DFT results

Rb3Cu5Se5 (P4/nmm)
functional: r2SCAN+rVV10
variation of reflectance R with polarisation at 633 nm: 3 points

Pd3Se4(111) slab (Fd-3m, No. 227)
functional: r2SCAN+rVV10
surface formation energy: 0.66 J/m²

LaMn2Ge2 (I4/mmm, No. 139)
functional: r²SCAN
heat of formation: -0.66 eV per atom

SiS2 (silicon disulfide) (P42/nmc, No. 137)
functional: HSE
calculated minimum direct band gap: 3.01 eV
volumetric mass density: 1.63 g/cm³
energy above the convex hull of competing phases: 44 meV per atom
measured: SiS2 (orthorhombic, Ibam): density = 2.02 g/cm³

Bi6TeO12 (P-1, No. 2)
functional: perturbation theory (r2SCAN)
electronic dielectric constant supplied to AMSET: 5.2

TlNpO4 (P21/c, No. 14)
functional: HSE
calculated E_gap: 2.85 eV

LiNiRhSb (P4/nmm, No. 129)
functional: GGA-PBEsol
V/N: 13.6 Å^3/atom

NaCa2C6S2 (R3m, No. 160)
functional: r²SCAN
V/N: 15.4 Å^3/atom

wurtzite GaAs (P63mc)
functional: r²SCAN
volumetric mass density: 5.27 g/cm³
energy above the convex hull of competing phases: 11 meV per atom
cohesive energy (E_coh): 3.29 eV per atom
measured: GaAs (F-43m): cohesive energy = 3.17 eV per atom (enthalpy of atomisation); GaAs (cubic, F-43m): density = 5.32 g/cm³ (298 K)

ZnAl2GeN4 (P-42m, No. 111)
functional: r²SCAN
magnetic moment per atom: 0.00 μB/atom

CsRbBi2 (P212121)
functional: r²SCAN
magnetic moment per atom: 0.00 μB/atom

Pd2AgZn(210) slab (I4/mmm, No. 139)
functional: r²SCAN
work function: 4.34 eV

RhBO3 (R-3c, No. 167)
functional: r2SCAN, at 300 K with vibrations
equilibrium volume at 300 K (r2SCAN + phonons): 9.10 Å^3/atom

Zn4In15GaO4N16(1-10) slab (P1, No. 1)
functional: r2SCAN+rVV10
surface formation energy: 1.50 J/m²

LiZn2GeO3N (Pmn21, No. 31)
functional: HSE
heat of formation: -1.36 eV per atom

NaNiO2 (sodium nickel oxide) (C2/m, No. 12)
functional: r2SCAN+U
shear elastic modulus: 79 GPa
Young's modulus of elasticity: 194 GPa

Ta2TeO8 (P21/c, No. 14), temperature: 300
functional: HSE
c-axis κ_l at T = 300 K obtained by solving the BTE at the HSE06 level: 16.34 W/m·K

dolomite-type MgSn(BO3)2, temperature: 300, grain: 20, mass of: Mg, mass: 118.7
functional: Boltzmann equation in the hybrid HSE06, with Mg's mass set to 118.7
average lattice thermal conductivity at 300 K from the Boltzmann transport equation (HSE06, mass of one element changed): 11.67 W/m·K
maximum directional κ_lat at T = 300 K from the phonon BTE with HSE06 force constants and an artificial mass for one element: 12.49 W/m·K
smallest eigenvalue of κ_lat (HSE06, phonon BTE, T = 300 K, one element's mass altered): 10.03 W/m·K
phonon thermal conductivity anisotropy (highest/lowest direction) at 300 K from the Boltzmann equation in HSE06, with mass substitution on one element: 1.24
isotopically pure κ_lat at 300 K (orientational average, phonon BTE, HSE06, mass substitution on one element): 12.46 W/m·K
average fractional linewidth Γ/ω at T = 300 K from the HSE06 phonon BTE with a fictitious mass for one atomic species: 0.89 %

LaGd4Y3O8Te2F4 (Amm2)
functional: r²SCAN
V/N: 16.6 Å^3/atom

Re4Os4Ge13(21-3) slab (C2/c, No. 15)
functional: r²SCAN
work function: 4.69 eV

Na5Ca2N (R-3m, No. 166)
functional: r²SCAN
r2SCAN resistivity of a square wire of width 8 nm at 300 K, including any spin-orbit correction: 14.1 uOhm cm
electron transport relaxation time τ_tr at 300 K (Drude model, r2SCAN, incl. any SOC correction): 45.5 fs
phonon-limited resistivity at 77 K from the Ziman formula (r2SCAN, including any spin-orbit correction): 0.92 uOhm cm
ω_p (r2SCAN + SOC correction, if any): 4.57 eV
relative increase in electron-phonon resistivity with temperature at 300 K in r²SCAN (spin-orbit correction included, if any): 0.359 % per K
ratio of the largest to the smallest principal resistivity: 31.71

TaV2O6 (P41), temperature: 300
functional: Boltzmann equation in the hybrid HSE06
mean relative phonon linewidth at 300 K (BTE, HSE06): 2.58 %

Cd3Sb2O8 (C2/m)
functional: r²SCAN
shear elastic modulus: 39 GPa
Young's modulus of elasticity: 106 GPa

LaInS2 (R-3m, No. 166)
functional: r2SCAN+rVV10
V/N: 28.5 Å^3/atom

Sr2GaNbO6 (Fm-3m)
functional: PBE0
heat of formation: -2.81 eV per atom

RbNi2P2 (C2/m, No. 12)
functional: r²SCAN
V/N: 20.0 Å^3/atom

CaAlTiN3 (P21)
functional: HSE
V/N: 13.0 Å^3/atom

Y3Zn2Al2Ge4As (P2/m)
functional: r²SCAN
heat of formation: -0.74 eV per atom

Sc2Ir5InB2 (P4/mbm)
functional: r²SCAN
V/N: 14.0 Å^3/atom

Ga2BP3N8 (R3, No. 146)
functional: r²SCAN
heat of formation: -0.63 eV per atom

Tl2InGaTe4 (P4/nbm, No. 125)
functional: HSE
calculated minimum direct band gap: 1.00 eV
measured: Tl2InGaTe4 (alloy, I4/mcm): band gap = 0.88 eV (photocurrent spectrum)

Ba4IrPt (R-3m, No. 166)
functional: isotropic Eliashberg theory in r2SCAN
T_c obtained from the isotropic Eliashberg equations with the r²SCAN functional: 0.0 K